NaInW2O8 (sodium indium double tungstate) (P2/c, monoclinic) (100% unlike-species pairs, P2/c ordering) was studied in vdW-DF (remark: doubtful: it includes the strain energy of another functional's geometry), where its ΔE_f equals -2.17 eV per atom.
CaHf2O6Pb (Pmm2, orthorhombic) was studied in WC (remark: doubtful: it includes the strain energy of another functional's geometry), where its ΔE_f equals -3.15 eV per atom.
Within SevenNet-0 (machine-learned potential), CuInO (Cmme, orthorhombic) is found to have a ΔE_f of -0.53 eV per atom.
CrFeNi2P2 (P-62m, hexagonal) was studied in DFT-PBE, where its ΔE_f equals -0.48 eV per atom.
Within DFT (LDA), Al2BaO6Zr (P4/mmm, tetragonal) (remark: doubtful: it includes the strain energy of another functional's geometry) is found to have a ΔE_f of -3.38 eV per atom.
CsPbI3 (caesium lead triiodide) (Pm-3m, cubic) was studied in PET-OMAD-S (machine-learned potential), where its ΔE_f equals -1.12 eV per atom. Experimentally, CsPbI3 (Pnma) has a formation enthalpy of -538.9 kJ/mol (solution calorimetry in DMSO).
Within SevenNet-0 (machine-learned potential), Ge3SSe3Sn (R3m, rhombohedral) (remark: doubtful: it relaxed to a cell whose proportions differ from the given one's by over 8%) is found to have a ΔE_f of -0.27 eV per atom.
Within DFT-r2SCAN, AlGaLi2O4 (C2/m, monoclinic) is found to have a ΔE_f of -2.57 eV per atom.
Within rSCAN, CdO (Fm-3m) is found to have a ΔE_f of -1.24 eV per atom. Measurements on it find a formation enthalpy of -258.4 kJ/mol, or -1.339 eV/atom (298 K, Kubaschewski thermochemical tables).
Within rev-vdW-DF2, PbSiN2 (P-6m2) is found to have a ΔE_f of 1.00 eV per atom.
Within PBE+D3(BJ), S3O4 (Pmmm) is found to have a ΔE_f of 0.01 eV per atom.
Within MACE-MPA-0 (machine-learned potential), Ba2O6SnTi (Fm-3m, cubic) is found to have a ΔE_f of -2.78 eV per atom.
MoSe8TiZr2 (P2/m, monoclinic) was studied in rev-vdW-DF2, where its ΔE_f equals -1.03 eV per atom.
NiSi4Ti (R-3m, rhombohedral) was studied in MACE-MPA-0 (machine-learned potential), where its ΔE_f equals -0.34 eV per atom.
Within optB88-vdW, Ge4SSeTe2 (Pm, monoclinic) is found to have a ΔE_f of -0.22 eV per atom.
Within DFT-PBEsol, CoIrRu (P3m1, trigonal) is found to have a ΔE_f of 0.10 eV per atom.
SrRuO3 (Cmcm) was studied in MS2 (remark: doubtful: it includes the strain energy of another functional's geometry), where its ΔE_f equals -1.92 eV per atom.
CI4Mg4 (I4/mmm, tetragonal) was studied in DFT-PBEsol, where its ΔE_f equals -0.41 eV per atom.
Within DFT-r2SCAN, Al4SSe3 (P3m1, trigonal) (remark: doubtful: it includes the strain energy of another functional's geometry) is found to have a ΔE_f of -0.87 eV per atom.
CoNi2PdSi8 (Cm, monoclinic) was studied in SCAN (remark: doubtful: it includes the strain energy of another functional's geometry), where its ΔE_f equals -0.36 eV per atom.
Within DFT-PBE, GaInLu2O6 (P-3m1, trigonal) is found to have a ΔE_f of -2.32 eV per atom.
AgIn4 (P-6m2, hexagonal) was studied in DFT-PBEsol, where its ΔE_f equals 0.02 eV per atom.
Ge2O8PbSi (Pmmm, orthorhombic) was studied in DFT-r2SCAN, where its ΔE_f equals -1.64 eV per atom.
Within DFT-PBE, Ge4Ni2PdPt (Pm, monoclinic) is found to have a ΔE_f of -0.36 eV per atom.